{"formula": "zincblende MgS", "xc": "MACE-MPA-0+D3(BJ) (machine-learned potential)", "V/N [Å^3/atom]": 22.4, "experiment": "MgS (Fm-3m): volume = 17.61 Å³/atom (diffraction)"}
{"formula": "K2TaNbO6", "sg": "P4/mmm", "case": "-1% biaxial strain in the (001) plane", "xc": "DFT (PBEsol)", "remark": "without LO-TO splitting", "highest phonon wavenumber at q = 0 (without LO–TO splitting) [cm^-1]": 809}